HSE predicts that Co1 Ru3 Si5 W1 (No. 99) (ε_biax = +2.4% in the (001) plane) has an average volume per atom of 12.6 A^3/atom.
GGA-PBEsol predicts that Ca2Au2GaSn3 (Cm) (at 0.5 GPa) has an average volume per atom of 22.6 A^3/atom.
PET-MAD-S 1.6 (machine-learned potential) gives La2Pt2Pd4B (I4/mmm) (-2% biaxial strain in the (001) plane) an average volume per atom of 17.2 A^3/atom.
r²SCAN gives Hf2 N6 Nb3 W1 (No. 38) an average volume per atom of 10.9 A^3/atom.
PET-OMat-S (machine-learned potential) gives Ba5 Ga6 (No. 187) an average volume per atom of 31.6 A^3/atom.
DFT-LDA gives CdI2-type silicon(IV) sulfide an average volume per atom of 17.5 A^3/atom. Experimentally, SiS2 (I-42d) has a volume of 21.34 Å³/atom (diffraction).
vdW-DF predicts that Ag2CuS2 (P21/c) has an average volume per atom of 20.3 A^3/atom.
r²SCAN gives magnesium hexafluorostannate (No. 148) an average volume per atom of 13.2 A^3/atom.
GGA-PBEsol predicts that B5 Ga2 N6 P1 (No. 160) (ε_biax = +2% in the (0001) plane) has an average volume per atom of 8.5 A^3/atom.
r2SCAN+D3(BJ) predicts that Br4 Ga1 Hg1 (No. 2) (ε_biax = +4.5% in the (001) plane) has an average volume per atom of 33.2 A^3/atom.
GGA-PBEsol gives Cu3 In4 Ni5 (No. 156) (12 GPa) an average volume per atom of 12.8 A^3/atom.
rev-vdW-DF2 predicts that MnS6F2 (C2/m) (spins alternating (001) planes) has an average volume per atom of 18.5 A^3/atom.
rVV10 predicts that carbon ditelluride (No. 136) has an average volume per atom of 34.7 A^3/atom.
r²SCAN gives gallium orthoniobate (No. 12) (+1.5% [100] uniaxial strain) an average volume per atom of 12.6 A^3/atom. Experiment gives unstrained GaNbO4 (C2) a volume of 12.59 Å³/atom (diffraction).
PET-OMAD-S (machine-learned potential) gives Hf4 S1 Te1 (No. 187) (P-6m2 chemical order, 0% hetero-pairs) an average volume per atom of 20.9 A^3/atom.
r2SCAN+D3(BJ) gives Al2 Ge1 Mg1 O6 (No. 164) (ε_biax = -0.8% in the (0001) plane) an average volume per atom of 10.3 A^3/atom.
WC gives Co1 Ni2 Zn1 (No. 123) an average volume per atom of 11.0 A^3/atom.
HSE gives Fe4Pt4Ni (I4/mmm) (at 8 GPa) an average volume per atom of 13.4 A^3/atom.
r²SCAN predicts that Al1 Ge2 Ni7 (No. 139) has an average volume per atom of 12.3 A^3/atom.
HSE03 gives Sr2PtAuIn12 (I4/mmm) an average volume per atom of 26.6 A^3/atom.
PBEsol+D3 gives gamma-trigermanium tetranitride (ε_biax = -2.4% in the (110) plane) an average volume per atom of 9.6 A^3/atom.
GGA-PBEsol gives Mo3InO9 (P6mm) (+1.2% uniaxial strain along [0001]) an average volume per atom of 14.2 A^3/atom.
r²SCAN predicts that β-moly disilicide (No. 180) (ε_biax = +1.6% in the (10-10) plane) has an average volume per atom of 13.7 A^3/atom. As measured, unstrained MoSi2 (I4/mmm) has a volume of 13.42 Å³/atom (diffraction).
r²SCAN gives In5 Ni1 (No. 140) (ε_biax = +0.75% in the (001) plane) an average volume per atom of 22.4 A^3/atom.
r2SCAN+D3(BJ) predicts that Cd1 F1 O2 Sb1 (No. 11) (-2% [010] uniaxial strain) has an average volume per atom of 15.4 A^3/atom.
r2SCAN+rVV10 predicts that SnPt3S8 (C2/m) (+2.4% biaxial strain in the (100) plane) has an average volume per atom of 20.0 A^3/atom.
r²SCAN predicts that AlIn2N2P (P3m1) has an average volume per atom of 16.6 A^3/atom.
r²SCAN predicts that Fe3 O14 Sb1 Si2 Sr3 (No. 150) (parallel spins) (remark: doubtful: the cell isn't fully relaxed) has an average volume per atom of 13.5 A^3/atom.
r²SCAN gives Be2 Mg2 Te5 Zn1 (No. 160) (0.5 GPa) an average volume per atom of 22.8 A^3/atom.
r2SCAN+rVV10 predicts that Zr2BiAs (R-3m) has an average volume per atom of 23.2 A^3/atom.
PET-OMat-S (machine-learned potential) gives NiPt2Ge2 (P4/mbm) (at 5 GPa) an average volume per atom of 15.0 A^3/atom.
r²SCAN gives Ga1 Hf1 Ni1 (No. 189) (+1% [0001] uniaxial strain) an average volume per atom of 15.1 A^3/atom.